C3GeSi10 (R3m); SevenNet-l3i5 (machine-learned potential); C44: 52.02 GPa; VRH Poisson's ratio: 0.314; hardness (Vickers, empirical estimate): 7.032 GPa; polycrystalline longitudinal sound velocity: 7.721 km/s; polycrystalline transverse sound velocity: 4.019 km/s; Debye temperature derived from elastic moduli: 531.1 K
InCdSbS (R3m); BLYP; C44: 16.01 GPa; VRH Poisson's ratio: 0.301; polycrystalline longitudinal sound velocity: 3.619 km/s; polycrystalline transverse sound velocity: 1.932 km/s; Debye temperature derived from elastic moduli: 199.8 K
SnZr2 (P6_3/mmc); MACE-MPA-0 (machine-learned potential); C44: 43.15 GPa; VRH Poisson's ratio: 0.300; polycrystalline longitudinal sound velocity: 5.094 km/s; polycrystalline transverse sound velocity: 2.723 km/s; Debye temperature derived from elastic moduli: 322.1 K
Ba2HfO4 (I4/mmm), at 15 GPa; MACE-MPA-0+D3(BJ) (machine-learned potential); C44: 34.99 GPa; VRH Poisson's ratio: 0.338; polycrystalline longitudinal sound velocity: 5.811 km/s; polycrystalline transverse sound velocity: 2.874 km/s; Debye temperature derived from elastic moduli: 387.4 K
MnNi5Al (P4/mmm); r²SCAN (remark: not the ground state; doubtful); C44: 93.43 GPa; VRH Poisson's ratio: 0.348; polycrystalline longitudinal sound velocity: 5.513 km/s; polycrystalline transverse sound velocity: 2.664 km/s; Debye temperature derived from elastic moduli: 388.7 K
bismuth nickelate (BiNiO3) (R3m); CHGNet 0.3.0 (machine-learned potential); C44: 37.71 GPa; VRH Poisson's ratio: 0.280; polycrystalline longitudinal sound velocity: 3.981 km/s; polycrystalline transverse sound velocity: 2.200 km/s; Debye temperature derived from elastic moduli: 316.6 K
Ba2Cd2As2O (I4/mmm); MACE-MPA-0 (machine-learned potential); C44: 16.77 GPa; VRH Poisson's ratio: 0.305; polycrystalline longitudinal sound velocity: 3.487 km/s; polycrystalline transverse sound velocity: 1.848 km/s; Debye temperature derived from elastic moduli: 206.8 K
GaRhZr (P-62m); SevenNet-l3i5 (machine-learned potential); C44: 27.25 GPa; VRH Poisson's ratio: 0.428; polycrystalline longitudinal sound velocity: 4.516 km/s; polycrystalline transverse sound velocity: 1.606 km/s; Debye temperature derived from elastic moduli: 210.6 K
manganese monosulfide (MnS) (P4_2/mnm), same cell size and shape as CdS; PET-OMat-S (machine-learned potential); C44: 14.84 GPa; VRH Poisson's ratio: 0.292; polycrystalline longitudinal sound velocity: 4.578 km/s; polycrystalline transverse sound velocity: 2.482 km/s; Debye temperature derived from elastic moduli: 273.2 K; vs measured: unstrained MnS (NaCl type, Fm-3m): Debye temperature = 299 K (298 K, diffraction, X-ray Debye-Waller factors)
Cu2BeGeSe4 (I-42m); PET-OMAD-S (machine-learned potential); C44: 47.31 GPa; VRH Poisson's ratio: 0.294; polycrystalline longitudinal sound velocity: 4.593 km/s; polycrystalline transverse sound velocity: 2.480 km/s; Debye temperature derived from elastic moduli: 303.9 K
Fe6CoAl (P4/mmm); EAM (force field); C44: 104.7 GPa; VRH Poisson's ratio: 0.301; polycrystalline longitudinal sound velocity: 6.050 km/s; polycrystalline transverse sound velocity: 3.226 km/s; Debye temperature derived from elastic moduli: 468.1 K
Rh (Fm-3m); GGA-PBEsol; C44: 213.3 GPa; VRH Poisson's ratio: 0.253; polycrystalline longitudinal sound velocity: 6.475 km/s; polycrystalline transverse sound velocity: 3.722 km/s; Debye temperature derived from elastic moduli: 516.9 K; vs measured: C44 = 184.1 GPa (single crystal, 300 K), Poisson's ratio = 0.26 (fcc, 298 K, annealed), longitudinal speed of sound = 6 km/s (polycrystal), transverse speed of sound = 3.64 km/s (polycrystal), Debye temperature = 480 K (fcc)